{"formula": "Li2RaGeS4", "sg": "I-42m", "xc": "r²SCAN", "V/N [Å³/atom]": 23.6}
{"formula": "CsRbMnBr4", "sg": "P21/m", "xc": "r2SCAN+U+rVV10", "V/N [Å³/atom]": 36.4}
{"formula": "K₃Sr₂RhO₆", "sg": "C2/m, no. 12", "xc": "r²SCAN", "V/N [Å³/atom]": 16.0}
{"formula": "RbAg2TeCl8", "sg": "P-1", "xc": "r2SCAN+rVV10", "V/N [Å³/atom]": 26.8}
{"formula": "V2O4(SO4)", "sg": "Pnma", "xc": "r2SCAN+rVV10", "V/N [Å³/atom]": 13.2}
{"formula": "YScTeSe", "sg": "R3m", "xc": "r²SCAN", "V/N [Å³/atom]": 24.7}
{"formula": "Ba2NiRh2", "sg": "Immm", "xc": "r²SCAN", "V/N [Å³/atom]": 23.5}
{"formula": "Ba₂AuHfTe₅", "sg": "Cmc2₁, no. 36", "xc": "r2SCAN+rVV10", "V/N [Å³/atom]": 33.6}
{"formula": "Cu₂PdO₄", "sg": "C2/m, no. 12", "xc": "r2SCAN+U", "V/N [Å³/atom]": 10.8}
{"formula": "Rb2SrMnI6", "sg": "R-3", "xc": "r2SCAN+U+rVV10", "V/N [Å³/atom]": 42.8}
{"formula": "Tl2FeIrO6", "sg": "R-3", "xc": "r2SCAN+U", "V/N [Å³/atom]": 11.8}
{"formula": "Mo₃Sb₇ (molybdenum antimonide)", "sg": "Im3̄m, no. 229", "xc": "r²SCAN", "V/N [Å³/atom]": 22.3}
{"formula": "Mg₂Ti₄CN", "sg": "P3̄m1, no. 164", "xc": "r²SCAN", "V/N [Å³/atom]": 15.0}
{"formula": "L12 ScPd3", "sg": "Pm-3m", "xc": "r²SCAN", "V/N [Å³/atom]": 15.7, "experimental value": "volume = 15.63 Å³/atom (diffraction)"}
{"formula": "Bi2CdZrO6", "sg": "R3", "xc": "r²SCAN", "V/N [Å³/atom]": 14.8}
{"formula": "BaCeTi₂O₅", "sg": "P4/mmm, no. 123", "xc": "r2SCAN+U", "V/N [Å³/atom]": 13.4}